Simulation summary

Formula  Space group  System  Method  Theoretical band gap [eV]  measured
alpha-MoNiO4  -  -  r2SCAN+U  3.13  optical gap = 2.81 eV (powder, UV-Vis diffuse reflectance)
O5V2  P4/nmm  -  HSE  2.20  O5V2 (layered bulk O5V2, Pmmn): optical gap = 2.35 eV (optical measurement from earlier literature)
Fe4Rh2O9  P-3c1  -  HSE  2.19  -
Mn2VI6  Pnnm  -  HSE  3.12  -
Au2HfS3  C2/m  -  r2SCAN+rVV10  0.58  -
IrPSi  Pmn21  -  HSE  0.48  -
Al2Co  P-62m  -  r²SCAN  0.00  -
Ag4K2SeTe2  C2/m  -  HSE  0.56  -
MnO5RhZr  P21/c  -  r2SCAN+U  0.09  -
CsNa2SbSe4  I-42m  -  G0W0 with spin-orbit coupling  3.40  -
NiIr2O6  P321  -  r²SCAN  0.00  -
TiPd3Si3  P21/m  no spin  r²SCAN  0.00  -